First-principles data

Formula  Symmetry  System  measured  Functional  Remark  Ionization potential (IP) [eV]
In4AlSb5  R3m  (11-20) surface, 9.1 Å film  -  DFT (PBEsol)  -  4.66
CuPt-ordered GaAs0.5Sb0.5 (11-20) surface  #160  8.3 Å film  -  DFT (PBEsol)  -  4.73
In2SeS  R3m  sheet, 1 layer  -  PBE+D3(BJ)  doubtful  6.29
AlN  -  thin film exposing the (001) face, about 10 Å thick, with Sc for the outermost Al  -  r2SCAN+rVV10  -  2.62
tetragonal scheelite BiVO4  I41/a  (001) surface, 8.7 Å film  -  HSE03  -  7.87
trigonal Cd3S2Se (11-20) surface  #156  8.5 Å film  -  PBE+D3(BJ)  -  5.91
orthorhombic Cs2PtH3F3 (110) surface  #42  9.3 Å film  -  DFT (PBEsol)  -  5.49
tetragonal SnSi2 (101) surface  #141  8.0 Å film, hydrogen-capped  -  PBE0  -  5.15
β-Ga2O3 (100) surface  -  6.1 Å film  -  HSE06@PBE  -  8.41
open-framework Si (Si24)  #63  (001) surface plane, 19.1 Å film, hydrogen-capped  -  DFT (PBEsol)  -  4.38
B3 ZnO (110) surface  -  11.3 Å film  ZnO (P63mc): ionisation energy 7.82 eV (photothreshold)  DFT (LDA)  -  6.29
rhombohedral LaYO3 (10-10) surface  #155  6.9 Å film  -  DFT (PBEsol)  -  4.43
half-Heusler LiMgAs (110) surface  -  6.6 Å film  -  HSE06@PBE  -  4.99
zinc-blende GaAs  F-43m  (110) surface, 8.0 Å film  ionisation energy 5.47 eV ((110) face)  PBEsol+D3(BJ)  -  4.93
ZrPtGe  F-43m  (110) surface, 8.7 Å film  -  hybrid DFT (HSE06)  -  4.14
monoclinic CoIrCl6  #5  two-dimensional structure, 1 layer  -  hybrid DFT (HSE06)  -  7.43